DFT results

At the r²SCAN + SOC level, antiperovskite Co3SnC shows a local orbital moment on Co for spin quantisation along the a axis of 0.011 μ_B. At the r2SCAN level, YNi3Ga2 (#65) shows a per-atom electron population of the occupied Y(4d) states of 2.1, a band center ε_4d − E_F of occupied Y states of -2.63 eV, a per-atom electron population of the occupied Ni(3d) states of 8.9, a band center ε_3d − E_F of occupied Ni states of -1.89 eV, a per-atom electron population of the occupied Ga(4s) states of 1.1 and a band center ε_4s − E_F of occupied Ga states of -7.41 eV. At the r²SCAN+rVV10 shifted to the HSE06 gap level, CuZn2AlTe4 (I-42m) shows a refractive index n (λ → ∞) of 2.77, an ε_∞ of 7.69, a 589 nm refractive index of 3.08, a long-wavelength birefringence of 0.006, a Δn at 589 nm of 0.001 and a direct optical absorption onset E_onset at 1 μm⁻¹ of 2.34 eV. According to r2SCAN, Ca2MgIr4P3 (#115) has a minimum Ir–P interatomic distance of 2.24 Å, a minimum Mg–Ir interatomic distance of 2.53 Å and a minimum Ca–Ir interatomic distance of 3.03 Å. According to r2SCAN, Y2SiO4(CO3) (#2) has an elastic stiffness constant C11 of 261 GPa, an elastic stiffness constant C12 of 67.2 GPa, an elastic stiffness constant C13 of 86.8 GPa, an elastic stiffness constant C22 of 255 GPa, an elastic stiffness constant C23 of 89.0 GPa and an elastic stiffness constant C33 of 242 GPa. At the r2SCAN level, ordered Zr0.5Ti0.5Ir (#63) shows a modulus of the titanium nuclear quadrupole coupling e²Qq/h of 12.7 MHz and a highest Ti NQR frequency of 2.71 MHz. According to r2SCAN, FeRh18Zn10B8 (#127) has a volume per atom of 12.1 A^3/atom. Experiment gives it a volume of 12.13 Å³/atom (diffraction). At the HSE06 level, KCeBr3 (#12) shows a calculated direct band gap of 1.21 eV. At the r²SCAN+rVV10 level, CsK2RuCl8 (P2/m) shows a partial DOS of Ru 4d states at E_F per eV and Ru atom of 0.84 and a partial DOS of Cl 3p states at E_F per eV and Cl atom of 0.12. At the r2SCAN level, MgGa12Al7 (#148) shows a minimum Ga–Al interatomic distance of 2.59 Å and a minimum Mg–Ga interatomic distance of 2.78 Å. At the r2SCAN level, RhCu3Al6 (#58) shows an average volume of rhodium atoms by Bader partitioning of 32.9 Å^3, an average volume of copper atoms by Bader partitioning of 18.4 Å^3 and an average volume of aluminum atoms by Bader partitioning of 9.8 Å^3. At the r2SCAN level, Na4IrO5 (#2) shows a net spin moment of 0.00 μ_B/atom. At the r2SCAN level, HfFe6Ge6-type LuV6Sn6 shows an electric field gradient V_zz at Lu of -4.69 ×10²¹ V/m², a η_Q(Lu) of 0.00, a modulus of the lutetium nuclear quadrupole coupling e²Qq/h of 396 MHz, a highest Lu NQR frequency of 84.9 MHz, an electric field gradient V_zz at V of -6.14 ×10²¹ V/m² and a η_Q(V) of 0.93. According to r2SCAN, BaCa4Au4 (#86) has an unscreened plasma frequency of 2.11 eV, an RMS Fermi velocity of 2.69 ×10⁵ m/s, a ρ_0λ product of 33.3 ×10⁻¹⁶ Ω m², a smallest principal plasma frequency of 2.00 eV, a largest principal value of ω_p of 2.32 eV and a best-axis ρλ of 29.2 ×10⁻¹⁶ Ω m². According to r2SCAN, Y2MgRh4Ga3 (#115) has a reflectance at a wavelength of 450 nm of 58 %, a reflectance at a wavelength of 550 nm of 55 %, a reflectance at a wavelength of 633 nm of 56 % and a reflectance at a wavelength of 650 nm of 57 %. According to r²SCAN shifted to the HSE06 gap, Tb2Si2O7 (P-1) has a refractive index n (λ → ∞) of 1.78, an ε_∞ of 3.16, a 589 nm refractive index of 1.79, a long-wavelength birefringence of 0.029, a Δn at 589 nm of 0.030 and a ν_d of 64. According to r²SCAN+U, Cs3U2SCl10 (#139) has an electric field gradient V_zz at S of 3.59 ×10²¹ V/m², a η_Q(S) of 0.00, a modulus of the sulfur nuclear quadrupole coupling e²Qq/h of 6.02 MHz and a highest S NQR frequency of 3.01 MHz. At the r²SCAN+rVV10 level, RbCdScS3 (#11) shows a volume per atom of 25.7 A^3/atom. According to r2SCAN, Cu3Se8 (#148) has an ε_2 at 0.5 eV excluding the intraband (Drude) term of 40, an ε_2 at 0.75 eV excluding the intraband (Drude) term of 21, an ε_2 at 1 eV excluding the intraband (Drude) term of 14, an ε_2 at 1.25 eV excluding the intraband (Drude) term of 10, an ε_2 at 1.5 eV excluding the intraband (Drude) term of 6.6 and an ε_2 at 2 eV excluding the intraband (Drude) term of 4.0. According to r2SCAN, RuZnSn (#139) has a N(E_F) with SOC of 0.57 per eV per atom. At the r2SCAN level, BaSr6Ca2 (#12) shows an average volume of barium atoms by Bader partitioning of 52.4 Å^3, an average volume of strontium atoms by Bader partitioning of 49.3 Å^3 and an average volume of calcium atoms by Bader partitioning of 71.7 Å^3. At the r2SCAN level, Tb(SO4)(OH) (#14) shows a minimum H–O interatomic distance of 0.97 Å, a minimum S–O interatomic distance of 1.46 Å and a minimum Tb–O interatomic distance of 2.26 Å. At the r2SCAN level, CaFe2O4-type SrY2O4 shows a hole effective mass along c of 2.5 mₑ, a hole effective mass along the a axis of 3.1 mₑ and a hole effective mass along b of 3.8 mₑ. According to r²SCAN+rVV10, Na2In2As3 (#12) has an unscreened plasma frequency of 0.89 eV, an RMS Fermi velocity of 2.27 ×10⁵ m/s, a ρ_0λ product of 171 ×10⁻¹⁶ Ω m², a smallest principal plasma frequency of 0.25 eV, a largest principal value of ω_p of 1.30 eV and a best-axis ρλ of 79.4 ×10⁻¹⁶ Ω m². According to r2SCAN, Y2Ni3AuSn4 (P-4m2) has a partial DOS of Y 4d states at E_F per eV and Y atom of 0.58, a partial DOS of Ni 3d states at E_F per eV and Ni atom of 0.46, a partial DOS of Au 5d states at E_F per eV and Au atom of 0.095, a partial DOS of Sn 5s states at E_F per eV and Sn atom of 0.036 and a partial DOS of Sn 5p states at E_F per eV and Sn atom of 0.27. At the r2SCAN level, Ag3VO4 (#31) shows an electric field gradient V_zz at V of 0.80 ×10²¹ V/m², a η_Q(V) of 0.31, a modulus of the vanadium nuclear quadrupole coupling e²Qq/h of 1.01 MHz and a highest V NQR frequency of 0.215 MHz. At the r2SCAN level, Sc2MgGaC (#123) shows an ε_2 at 0.5 eV excluding the intraband (Drude) term of 22, an ε_2 at 0.75 eV excluding the intraband (Drude) term of 26, an ε_2 at 1 eV excluding the intraband (Drude) term of 16, an ε_2 at 1.25 eV excluding the intraband (Drude) term of 13, an ε_2 at 1.5 eV excluding the intraband (Drude) term of 13 and an ε_2 at 2 eV excluding the intraband (Drude) term of 13. According to r²SCAN+rVV10, Ba2PbTe3 (#71) has an average Bader charge of Ba of 1.40 e, an average Bader charge of Pb of 0.83 e and an average Bader charge of Te of -1.21 e. At the r²SCAN+rVV10 level, C10H12BN3O2 (#7) shows a ΔE(VB1–VB2) of 0.00 eV. At the r²SCAN+rVV10 shifted to the HSE06 gap level, GdDySe2I2 (Pmm2) shows a n_a(589 nm) of 2.47, a refractive index for 589 nm light polarised parallel to the b-axis of 2.49 and a n_c(589 nm) of 2.34. According to r2SCAN, HfZr2Fe4As4 (#6) has a minimum Fe–As interatomic distance of 2.45 Å, a minimum Hf–As interatomic distance of 2.62 Å and a minimum Zr–As interatomic distance of 2.74 Å. According to r2SCAN, LaMg2Ga6 (#71) has an elastic stiffness constant C44 of 24.5 GPa, an elastic stiffness constant C55 of 24.9 GPa and an elastic stiffness constant C66 of 44.0 GPa.